Simulation summary

| Formula | Space group | System | Theory | Result | observed |
|---|---|---|---|---|---|
| TcCrLiO4 | Cmc21, No. 36 | - | r2SCAN+U | largest atomic moment 2.45 μB; lead of parallel spins over the best other order -108 meV per magnetic atom | - |
| rock-salt lithium bromide | Fm-3m, No. 225 | - | r2SCAN+U | density 3.50 g/cm³ | density 3.46 g/cm³ (cubic, 298 K) |
| MnSO4 | Pmn21 | - | r2SCAN+U | density 3.61 g/cm³; energy above competing phases 11 meV/atom | MnSO4 (α, Cmcm): density 3.46 g/cm³ (X-ray density, from lattice constants) |
| CsPb2RhO6 | P-31m | - | r2SCAN+rVV10 | shear modulus 25.6 GPa; Young's modulus 66.1 GPa | - |
| Cu5YO8Cl | Immm, No. 71 | element: Li | DFT-r2SCAN | mean binding energy of Li in the voids 4.43 eV per atom; mean voltage on filling with Li 4.43 V; swelling on filling with Li 1.1 %; energy above rivals once filled with Li 25 meV per atom; mean voltage of filling it with Li 4.43 V | - |
| LaHg | Cmcm | - | DFT-r2SCAN | formation energy -0.6 eV per atom | - |
| SnNa3RbO3 | C2, No. 5 | - | DFT-r2SCAN | calculated least direct gap 1.35 eV | - |
| CaTiO3 | R-3 | - | DFT-r2SCAN | volume 12 Å³ per atom | CaTiO3 (Pnma): volume 11.18 Å³/atom (diffraction) |
| Ba3NiSb6 | C2/m | - | DFT-r2SCAN | density 5.85 g/cm³; energy above competing phases 134 meV/atom; cohesive energy 3.32 eV/atom; states at Fermi level 0.35 per eV per atom | - |
| La4N2S3 | C2/m, No. 12 | - | DFT-PBE | volume 25 Å³ per atom | - |
| cubic Laves phase Mg2La | - | - | DFT-r2SCAN | formation energy -0.1 eV per atom | - |
| PdMgLiH6 | F-43m, No. 216 | - | DFT-PBE | density 3.33 g/cm³; energy above competing phases 142 meV/atom; cohesive energy 2.38 eV/atom; states at Fermi level 0.18 per eV per atom | - |